## trigonal niobium digermanide (NbGe2) (P3212, no. 153), neutral Nb_Ge, 27 atoms/cell
vdW-DF-cx results
density of states within about 0.4 eV of the Fermi energy: 0.389 states/eV per atom

## purple plague (gold dialuminide) (Fm-3m, no. 225), (111) surface plane, 13.9 Å slab
EAM (force field) results
surface energy: 0.7 J m⁻²

## MnFeCo (Fmm2)
PBE results
magnetic moment per atom: 2.0 μ_B/atom

## cubic BiCl12Y3 (Im-3m, no. 229)
LDA results
volume: 35 Å3/atom

## HfZr2NbN4 (P-6m2), (11-20) surface, 4.6 Å film
PBE results
work function: 3.0 eV

## monoclinic CoNb3Ni7 (Cm, no. 8)
LDA results
remark: doubtful: it includes the strain energy of another functional's geometry
formation enthalpy: -0.3 eV per atom

## AgBiS2 (R-3m)
PET-OMat-S (machine-learned potential) results
formation enthalpy: -0.2 eV per atom
expt.: AgBiS2 (phase not stated): formation enthalpy = -118.6 kJ/mol (298 K, EMF)

## monoclinic Cd3SeTe2 (C2, no. 5), neutral V_Te, 24 atoms/cell
PBE results
remark: doubtful: the average over energy may be far from the value at the Fermi level itself, and can even change the other way
density of states within about 0.4 eV of the Fermi energy: 0.024 states/eV per atom

## monoclinic AlIn2N4Sc (C2/m, no. 12), neutral N_i, 32-atom host supercell, chemical potentials taken from the elemental phases
PBE results
remark: doubtful: it includes the strain energy of another functional's geometry
E_form: 2.9 eV

## Mg2Y Laves phase, (10-10) surface plane, 5.2 Å slab
r2SCAN results
work function: 3.4 eV

## orthorhombic ordered Sn0.25Ge0.125Si0.625 (Cmm2, no. 35), Sb_Si (site 3 of 3), substituted fraction x = 1/20
PBEsol results
a-axis lattice constant: 8.126 Å
b: 8.166 Å
cell parameter along the c axis: 5.772 Å
average distance from the dopant site to its 4 nearest neighbors: 2.702 Å
relative change in volume per atom: 1.506 %

## rhombohedral Ge3In4O14Si (R-3m, no. 166), Al_Ge, substituted fraction x = 1/6
PBE results
cell spin magnetic moment: 1 Bohr magnetons
maximum site-projected spin moment: 0.084 Bohr magnetons

## 1T-stannic selenide (P-3m1, no. 164), isolated sheet, layer count 1
PBE+D3 results
harmonic mean of the directional hole effective masses: 0.363 m_0

## SnCrTe3, sheet
SCAN results
magnetic moment per atom: 0.6 μ_B/atom

## rhombohedral AlInO3 (R3c, no. 161)
r2SCAN results
elastic Debye temperature θD: 638.7 K

## trirutile magnesium ditantalate, (100) surface plane, 7.2 Å slab
PBE results
calculated smallest valence-to-conduction band gap at the same k-point: 3.181 eV
expt.: bulk MgTa2O6 (P42/mnm): band gap = 4.28 eV (absorption edge in optical transmission)

## ilmenite-type lithium metaarsenate, neutral V_As, 40 atoms/cell
LDA results
mean radial displacement of the defect's first coordination shell (positive outward): 0.182 Å
greatest distance moved by any host atom: 0.389 Å

## monoclinic HgSeSnTe (Pm, no. 6), biaxially strained by -1.6% in the (100) plane (tetragonal {100})
rVV10 results
density of states within about 0.4 eV of the Fermi energy: 0.374 states/eV per atom

## trigonal MoSSe (P-3m1, no. 164), isolated sheet, 5L
PET-OMAD-S+D3(BJ) (machine-learned potential) results
cleavage energy Ecl: 0.9 J m⁻²

## orthorhombic BaNbO6SrTi (Pmmm, no. 47)
PBEsol results
volume: 13 Å3/atom

## monoclinic ordered GeS0.75Se1.25 (C2, no. 5), (100) surface plane, 15.3 Å slab
PBEsol results
ionization potential: 5.7 eV

## B2S2Te, neutral B-on-Te antisite in a sheet, 35-atom cell
PBE results
remark: doubtful
work function: 3.8 eV

## AlB3P2As2 (R3m), (11-20) surface, 8.5 Å film
HSE06 results
calculated smallest valence-to-conduction band gap at the same k-point: 1.625 eV

## trigonal Ag3CaLi2 (P-3m1, no. 164)
r2SCAN results
calculated band gap: 0.0 eV

## ZrB2, (11-20) film, about 9 Å thick, with Hf for the outermost Zr
LDA results
work function: 4.5 eV

## GaSe, sheet
PBEsol results
ionization potential: 5.9 eV

## argutite (germanium(IV) oxide), (101) surface plane, 7.3 Å slab
PBE results
remark: doubtful: it includes the strain energy of another functional's geometry
surface energy: 1.7 J m⁻²

## CoIr3Ga12 (Amm2)
PBEsol results
D_calc: 9.055 g cm⁻³
nearest-neighbor distance averaged over all atoms: 2.417 Å
a-axis lattice constant: 6.569 Å
b: 9.045 Å
cell parameter along the c axis: 9.088 Å
mean separation ⟨d⟩ between iridium and its 8 closest neighbors: 2.519 Å

## CuAu-ordered AlGaAs2 (P-4m2)
PBE results
D_calc: 4.328 g cm⁻³
nearest-neighbor distance averaged over all atoms: 2.483 Å
mean separation ⟨d⟩ between aluminum and its 4 closest neighbors: 2.480 Å
mean separation ⟨d⟩ between gallium and its 4 closest neighbors: 2.491 Å

## orthorhombic MoP4Ta2W (Amm2, no. 38), As_P (next to 1 Mo, 4 Ta and 1 W), substituted fraction x = 1/12
r2SCAN results
density of states within about 0.4 eV of the Fermi energy: 0.323 states/eV per atom

## fergusonite yttrium orthoniobate, (010) surface plane, 5.5 Å slab
PBEsol results
calculated band gap: 4.0 eV
expt.: bulk YNbO4 (C2/c): band gap = 4.4 eV (transmittance)

## hexagonal Ga3NO3 (P63/m, no. 176), (0001) surface plane, 7.8 Å slab
SevenNet-0 (machine-learned potential) results
surface energy: 1.0 J m⁻²